Calculated properties

ordered W$_{0.5}$Mo$_{0.5}$N (P3m1), under biaxial strain of +3% in the (10-10) plane, other dimensions fixed | PBE (remark: doubtful: the average over energy may be far from the value at the Fermi level itself, and can even change the other way) | density of states within about 0.2 eV of the Fermi level: 0.754 states/eV per atom
HfTi$_2$NiSi$_4$ (hafnium titanium nickel silicide) (Pm) | PBEsol (remark: doubtful: the average over energy may be far from the value at the Fermi level itself, and can even change the other way) | density of states within about 0.2 eV of the Fermi level: 0.580 states/eV per atom
ordered Zr$_{0.4}$Ti$_{0.6}$N (R-3m), at 6 GPa | r²SCAN | density of states within about 0.2 eV of the Fermi level: 0.372 states/eV per atom
Fe-Pt-Pd-Ni compound Fe$_2$Pt$_2$PdNi$_3$ (Pmm2), -4.5% strain along the [001] axis, no transverse cell relaxation | vdW-DF-cx | density of states within about 0.2 eV of the Fermi level: 0.859 states/eV per atom | spin polarisation near the Fermi level: -57.36 % | largest spin moment on one atom: 2.943 μB
CaPd$_2$As$_2$ (calcium palladium arsenide) (I4/mmm) | PBEsol | density of states within about 0.2 eV of the Fermi level: 0.386 states/eV per atom
SnCdZnO3 (Imm2) | r2SCAN+rVV10 | density of states within about 0.2 eV of the Fermi level: 0.114 states/eV per atom
Ni-Al compound NiAl (P4/mmm), with the lattice vectors of TiAl | PBE | density of states within about 0.2 eV of the Fermi level: 0.680 states/eV per atom | mean Fermi velocity: 4.371 10⁵ m/s | shear modulus (Hill average): 22.02 GPa | Young's modulus (Hill average): 52.38 GPa | elastic constant C11: 116.4 GPa | elastic constant C12: -1.60 GPa; vs lab value: unstrained NiAl (B2, Pm-3m): shear modulus = 71.5 GPa (298 K); unstrained NiAl (Pm-3m): Young's modulus = 188 GPa
Zr-Ga-Bi compound Zr$_2$GaBi (Amm2), under +4.5% shear between [001] and [010] | r²SCAN | density of states within about 0.2 eV of the Fermi level: 0.322 states/eV per atom | mean Fermi velocity: 3.737 10⁵ m/s
Nb4C3N (Pm-3m) | PBEsol (remark: doubtful) | density of states within about 0.2 eV of the Fermi level: 0.367 states/eV per atom
TiCoNiSi3 (R3m), +2% biaxial strain in the (0001) plane, other dimensions held | revPBE | density of states within about 0.2 eV of the Fermi level: 0.457 states/eV per atom
CuGaO$_2$ (copper gallium oxide) (P6$_3$/mmc), with the lattice vectors of CuInO$_2$ | rev-vdW-DF2 (remark: doubtful) | density of states within about 0.2 eV of the Fermi level: 0.114 states/eV per atom
RuB2 (Pmmn), +2% uniaxial strain along [001] | AM05 | density of states within about 0.2 eV of the Fermi level: 0.218 states/eV per atom